Formula  Symmetry  Method  Remark  Result  experiment
monoclinic CH$_3$PBr$_2$  #8  r²SCAN+D4  -  energy of formation -0.27 eV/atom  -
hexagonal CaMn$_2$Ni$_3$  #191  r2SCAN meta-GGA  -  energy of formation -0.14 eV/atom  -
hexagonal BaSn$_2$  #194  r2SCAN meta-GGA  -  energy of formation -0.65 eV/atom  -
HfCuSn  P63mc  r2SCAN meta-GGA  -  shear modulus 66 GPa; Young's modulus 166 GPa  -
AlPS4  I-4  HSE06 hybrid DFT  -  theoretical least direct gap 3.74 eV  -
Be4OF6  P63mc  r²SCAN+rVV10, an upper bound  -  depth of the polar well 242.9 meV per atom; barrier to reversing the polarisation 242.9 meV per atom  -
triclinic CsLiAs$_2$O$_6$  #1  r2SCAN meta-GGA  -  volume 16.5 Å³/atom  -
hexagonal TiCo$_3$B$_2$  #191  DFT (PBE)  -  density 6.95 g/cm³; cohesive energy 5.94 eV/atom; states at Fermi level 0.53 per eV per atom  -
double perovskite Cs$_2$AgAsBr$_6$  -  r2SCAN meta-GGA  -  volume 33.0 Å³/atom  -
KRu(CO3)2  R-3  r2SCAN meta-GGA  -  density 3.50 g/cm³; cohesive energy 5.39 eV/atom  -
hexagonal PdB  #194  r2SCAN meta-GGA  -  shear modulus 64 GPa; Young's modulus 175 GPa  -
tetragonal Mg$_2$SiS$_4$  #121  r²SCANh  -  energy of formation -1.30 eV/atom  -
Li2ZnB2O5  Cm  HSE06 hybrid DFT  -  theoretical band gap 5.67 eV  -
CuVO3  Im-3  a learned potential, on a structure that the potential relaxed and DFT didn't  -  volume by a learned potential, on a structure that it relaxed and DFT didn't 9.34 Å³ per atom; formation energy by a learned potential, on a structure that it relaxed and DFT didn't -1.776 eV per atom; energy above rivals by a learned potential, on a structure that it relaxed and DFT didn't 39 meV per atom  -
K13Fe4O17  I-4  r²SCAN+U  -  net moment 0.00 μB/atom  -
rhombohedral Sc$_6$TeO$_{12}$  #148  r2SCAN meta-GGA  -  shear modulus 85 GPa; Young's modulus 220 GPa  -
tetragonal BaMgSnS$_4$  #82  DFT (PBE)  -  density 3.37 g/cm³; cohesive energy 3.90 eV/atom  -
α-Al$_2$O$_3$  #167  DFT (PBE)  -  energy of formation -2.98 eV/atom  formation enthalpy -1675.7 kJ/mol (corundum, single crystal, 298.15 K, combustion calorimetry)
monoclinic In$_2$Th$_3$I$_{14}$  #5  r²SCAN+rVV10  -  net moment 0.00 μB/atom  -
tetragonal Ho$_2$PtCu$_3$Si$_4$  #115  r2SCAN meta-GGA  4f moments left out  net moment 0.00 μB/atom  -
tetragonal GaAl$_3$N$_4$  #121  HSE06 hybrid DFT  -  theoretical least direct gap 4.62 eV  Al0.75Ga0.25N (alloy, wurtzite, P63mc): band gap 5.25 eV (film, 300 K, deep-UV photoluminescence)
trigonal Ni$_5$F$_{12}$  #149  r²SCAN+U  -  volume 10.8 Å³/atom  -
MnCu4Te2  R-3m  r²SCAN+rVV10  -  largest atomic moment 4.30 μB; magnetisation 0.00 T; size of the spin polarisation at Fermi level 0.0 %; lead of parallel spins over the best other order -17 meV per magnetic atom  -
Heusler YPd$_2$Sn  -  r2SCAN meta-GGA  -  volume 19.2 Å³/atom  volume 18.81 Å³/atom (diffraction)
tetragonal LiZnNiF$_6$  #102  r²SCAN+U  -  energy of formation -2.41 eV/atom  -
orthorhombic CsFeF$_4$  #63  DFT (PBE)  -  net moment 0.00 μB/atom  -
rhombohedral Cr$_5$S$_7$Cl  #160  DFT (PBE)  -  largest atomic moment 2.76 μB; magnetisation 0.00 T; lead of parallel spins over the best other order -18 meV per magnetic atom  -
triclinic Cr$_3$O$_4$  #2  r²SCAN+U  -  largest atomic moment 3.01 μB; magnetisation 0.00 T; lead of parallel spins over the best other order -109 meV per magnetic atom  -
tetragonal CdRu$_2$O$_4$  #141  r2SCAN meta-GGA  -  net moment 0.29 μB/atom  -
rhombohedral Rb$_2$Si$_2$C$_8$O$_5$  #146  r²SCAN+rVV10  -  theoretical band gap 0.00 eV  -
trigonal Ta$_5$C$_4$  #164  r²SCAN+rVV10  -  volume 11.9 Å³/atom  -
orthorhombic GdHfRu$_6$B$_4$  #47  r2SCAN meta-GGA  -  net moment 0.54 μB/atom  -